Computed values

Within PET-OMat-S (machine-learned potential), Ti2NbC2N [No. 107] (remark: without LO-TO splitting) is found to have a top zone-centre optical mode of 643 cm⁻¹.
Within PBEsol, AuSn4 [No. 68] (on the lattice of IrSn4) is found to have a mean nearest-neighbour distance of 2.782 Å and a ⟨dNN⟩ (Au site, 8-fold coordination) of 2.808 Å.
Within PET-MAD-S 1.6 (machine-learned potential), Ga2AlN3 [No. 156] (+3% biaxial strain in the (0001) plane, other dimensions held) is found to have an elastic strain energy of 29.38 meV/atom and a mean in-plane normal stress in the tension-positive convention of 13.34 GPa.
Within PET-OMAD-S (machine-learned potential), W2CTa [No. 166] is found to have a wavenumber of the lowest-lying optical phonon at the Brillouin zone centre (negative if imaginary) of 68.88 cm⁻¹.
ZrSiC2 [No. 156] was studied in LDA, where its electron effective mass equals 0.70 m_0.
CaCuO2 [No. 123] was studied in PBE, where its C13 equals 25.90 GPa, its C33 equals 175.9 GPa, its C44 equals 32.37 GPa, its polycrystalline Poisson's ratio ν (Hill average) equals 0.277, its longitudinal wave velocity of the polycrystalline aggregate equals 6.604 km s⁻¹ and its polycrystalline shear wave velocity equals 3.667 km s⁻¹.
HfTi2SnS8 [No. 12] was studied in PET-OMAD-S (machine-learned potential), where its volume per atom equals 20.7 Å³ per atom.
Within PBE, FeCoPt2 [I-4m2] (on the lattice of FeCoNi2) is found to have an average DOS within approximately ±0.2 eV of the Fermi level of 1.095 states/eV per atom, an average band velocity magnitude at EF of 2.770 10⁵ m/s, a spin polarisation near the Fermi level of 3.95 %, a largest atomic spin magnetic moment of 2.389 Bohr magnetons, a ħω_p (directional average) of 5.793 eV and an ab-plane unscreened plasma frequency of 5.755 eV.
Within HSE06@PBE, ZrSiO4 [R-3m] (at 2 GPa) is found to have a calculated band gap Eg of 5.41 eV. Experimentally, ZrSiO4 (amorphous) at ambient pressure has a band gap of 6.0 eV.
Within r2SCAN, Pb3ZrHf2O9 [Pmm2] (on the lattice of Pb3ZrTi2O9) is found to have a mean nearest-neighbour distance of 2.090 Å and a ⟨dNN⟩ (Hf site, 5-fold coordination) of 2.006 Å.
HfTi6N7 [No. 139] (+1% biaxial strain in the (001) plane) was studied in PBEsol, where its volume per atom equals 9.8 Å³ per atom.
Within PBE, elemental silicon-XII (+2% biaxial strain in the (0001) plane) is found to have an ε⊥ (normal to the (0001) plane) of -1.042 %.
BiSbSeTe2 [No. 12] (C2/m order with 56% unlike pairs) was studied in PBE+D3, where its volume per atom equals 32.4 Å³ per atom.
Within MACE-MPA-0 (machine-learned potential), LiAg3Rh2O6 [C2/m] is found to have a wavenumber of the lowest-lying optical phonon at the Brillouin zone centre (negative if imaginary) of 80.83 cm⁻¹.
Within MACE-MPA-0 (machine-learned potential), Cd2LaTaN4 [I-4m2] is found to have a volume per atom of 14.3 Å³ per atom.
cubic zirconium(III) nitride (+2.4% biaxial strain in the (001) plane, other dimensions held) was studied in PBEsol (remark: without LO-TO splitting), where its top zone-centre optical mode equals 493 cm⁻¹.
Within revPBE, Fe2CoIn [P4/mmm] is found to have a magnetic moment per atom of 1.58 μB/atom.
An atomically thin sheet of ordered Sn0.5Ge0.5SSe was studied in HSE06@PBE, where its VBM depth below vacuum equals 6.33 eV.
An atomically thin sheet of tellurium(I) iodide (-0.75% biaxial strain in its plane) was studied in PBE+D3, where its calculated minimum vertical band gap equals 0.727 eV.
ordered Hf0.4Ti0.6N [No. 139] was studied in r2SCAN, where its average DOS within approximately ±0.2 eV of the Fermi level equals 0.363 states/eV per atom.
Within PBE, CuAu-type In0.5Ga0.5P (-1% biaxial strain in the (001) plane) is found to have a calculated minimum vertical band gap of 0.796 eV. When unstrained In0.5Ga0.5P (alloy, F-43m) is measured, the band gap is 1.9 eV (295 K).
rutile tin(IV) oxide [No. 136] (+1.6% biaxial strain in the (001) plane) was studied in rigid-ion Morse (force field), where its volume per atom equals 12.2 Å³ per atom. Measurements on unstrained SnO2 (P42/mnm) find a volume of 11.91 Å³/atom (diffraction).
ordered WS1.25Se0.75 [No. 156] (-1% biaxial strain in the (0001) plane) was studied in MACE-MPA-0+D3(BJ) (machine-learned potential), where its elastic strain energy equals 2.924 meV/atom and its mean in-plane normal stress in the tension-positive convention equals -2.635 GPa.
Within PBE, zinc-blende ZnS [F-43m] (-2.4% biaxial strain in the (001) plane) (remark: without LO-TO splitting) is found to have a top zone-centre optical mode of 278 cm⁻¹. In experiments on unstrained ZnS (F-43m), the highest zone-centre phonon is 277.5 cm⁻¹ (16 K, Raman scattering).